Calculated properties

Task: estimate the PET-OMAD-S (machine-learned potential) result for GaAl$_4$As$_3$N$_2$ in R3m.
Answer: Hill shear modulus 34.49 GPa, E$_{VRH}$ 91.39 GPa, second-order elastic constant C$_{11}$ 121.2 GPa, second-order elastic constant C$_{12}$ 66.23 GPa, second-order elastic constant C$_{13}$ 54.95 GPa and second-order elastic constant C$_{33}$ 199.8 GPa

Q: What does r2SCAN give for Ba$_2$AgAu$_4$Bi$_3$ in P$\bar{4}$m2?
A: The crystallographic density D$_x$ is 10.71 g/cm^3, the average nearest-neighbor distance is 3.005 Å, the cell parameter a is 4.978 Å, the c is 11.25 Å and the first-shell ⟨d⟩ at the Bi site is 2.862 Å.

Q: What does PBEsol give for Cu$_3$AgCl$_4$ in I$\bar{4}$2m (+0.8% biaxial strain in the (001) plane)?
A: The frequency of the lowest Γ-point optical mode (negative values denote imaginary frequencies) is 18.02 1/cm.

Task: estimate the rev-vdW-DF2 result for NiAlGe in F-43m (remark: without LO-TO splitting).
Answer: highest phonon wavenumber at q = 0 (without LO–TO splitting) 267 1/cm

Q: What does SevenNet-0 (machine-learned potential) give for YScN$_2$ in C2/m?
A: The heat of formation is -1.80 eV per atom.

Q: What does Stillinger-Weber (force field) give for Hg$_3$ZnSTe$_3$ in R3m?
A: The Hill shear modulus is 16.84 GPa, the E$_{VRH}$ is 45.37 GPa, the second-order elastic constant C$_{11}$ is 74.34 GPa, the second-order elastic constant C$_{12}$ is 38.69 GPa, the second-order elastic constant C$_{13}$ is 35.46 GPa and the second-order elastic constant C$_{33}$ is 75.82 GPa.

Q: What does r²SCAN+rVV10 give for NbHfCN in R3m?
A: The DOS within ~0.2 eV of E$_F$ is 0.325 states/eV per atom and the mean Fermi velocity ⟨v$_F$⟩ is 6.771 10⁵ m/s.

Q: What does EAM (force field) give for ZrTiAg in P4/nmm?
A: The incompressibility is 101 GPa.

Q: What does PET-OMat-S (machine-learned potential) give for ordered Cd$_{0.8}$Hg$_{0.2}$S in R3m (at 8 GPa)?
A: The cell volume per atom is 23.4 Å³/atom.

Q: What does AM05 give for Hg$_5$Zn$_2$S$_7$ in I$\bar{4}$m2 (remark: doubtful: the gap is so narrow that the bands may be crossed or inverted)?
A: The calculated direct band gap is 0.021 eV.

Q: What does HSE12 give for CsLiS in P-6m2 (on the lattice of CsLiSe)?
A: The calculated direct band gap is 3.539 eV.

Task: estimate the r2SCAN result for PdNi$_2$InSb in P3m1 (at 5 GPa).
Answer: frequency of the lowest Γ-point optical mode (negative values denote imaginary frequencies) 91.98 1/cm

Task: estimate the r2SCAN result for Mn in R$\bar{3}$m (+2% biaxial strain in the (0001) plane).
Answer: frequency of the lowest Γ-point optical mode (negative values denote imaginary frequencies) 89.02 1/cm

Q: What does PBEsol give for Hg$_3$Zn$_3$SeTe$_5$ in P3m1?
A: The incompressibility is 46 GPa.

Q: What does PET-OMAD-S (machine-learned potential) give for In$_2$SbPS$_6$ in Pmn2$_1$ (remark: without LO-TO splitting)?
A: The highest phonon wavenumber at q = 0 (without LO–TO splitting) is 473 1/cm.

Task: estimate the HSE06 result for ordered CdSe$_{0.25}$Te$_{0.75}$ in P4/mmm.
Answer: frequency of the lowest Γ-point optical mode (negative values denote imaginary frequencies) -45.31 1/cm

Task: estimate the PBEsol result for CdHgZn2Te4 in I-4.
Answer: effective mass of electrons 0.04 m0

Q: What does r2SCAN give for L10 FePt in P4/mmm?
A: The frequency of the lowest Γ-point optical mode (negative values denote imaginary frequencies) is 161.4 1/cm.

Task: estimate the HSE06 result for SrPtAgGe$_2$ in F222.
Answer: cell volume per atom 20.6 Å³/atom

Q: What does LDA give for In$_2$AlGaAs$_2$Sb$_2$ in Pm (+3% biaxial strain in the (001) plane)?
A: The cell volume per atom is 28.8 Å³/atom.

Q: What does r2SCAN give for RuPdGe$_2$ in P4/mmm?
A: The calculated bandgap is 0.00 eV.

Q: What does PET-OMAD-S (machine-learned potential) give for InAl$_5$N$_6$ in P31m?
A: The incompressibility is 186 GPa.

Q: What does rVV10 give for SnMoS$_4$ in Cm (+1.5% biaxial strain in the (100) plane) (remark: without LO-TO splitting)?
A: The highest phonon wavenumber at q = 0 (without LO–TO splitting) is 353 1/cm.

Q: What does r2SCAN give for ScGaAl$_2$N$_4$ in Pm (-1% biaxial strain in the (100) plane)?
A: The cell volume per atom is 11.5 Å³/atom.

Q: What does r2SCAN give for TaZrTi$_2$N$_4$ in Pmm2?
A: The cell volume per atom is 10.4 Å³/atom.

Task: estimate the r2SCAN result for alpha-Mg$_3$Sb$_2$ (remark: without LO-TO splitting).
Answer: highest phonon wavenumber at q = 0 (without LO–TO splitting) 251 1/cm

Task: estimate the r2SCAN result for CaYZn in Cm.
Answer: cell parameter a 5.089 Å, length of lattice vector b 5.088 Å, c 7.021 Å, crystallographic density D$_x$ 3.809 g/cm^3, average nearest-neighbor distance 3.077 Å and average distance between Y and its 4 nearest neighbours 3.018 Å

Q: What does HSEsol give for CdZnSnSe$_4$ in I$\bar{4}$ (+1% biaxial strain in the (001) plane)?
A: The calculated direct band gap is 1.666 eV.

Q: What does WC give for MgF2 in Pbcn (remark: doubtful: it includes the strain energy of another functional's geometry)?
A: The energy relative to the rutile phase is 7.21 meV atom⁻¹.

Task: estimate the HSE06 result for Cd2MgS2Te in Imm2 (remark: without LO-TO splitting).
Answer: highest phonon wavenumber at q = 0 (without LO–TO splitting) 338 1/cm

Q: What does r2SCAN give for Na$_2$ScSbTe$_4$ in P2/m?
A: The frequency of the lowest Γ-point optical mode (negative values denote imaginary frequencies) is 48.52 1/cm, the orientationally averaged electronic relative permittivity ε$_r$,∞ is 10.60 and the mean long-wavelength refractive index is 3.255.

Task: estimate the HSE06 result for RuLaBa2O6 in P-1 (remark: not the ground state).
Answer: cell volume per atom 15.5 Å³/atom
In experiments on RuLaBa2O6 (P-1), the volume is 15.59 Å³/atom (diffraction).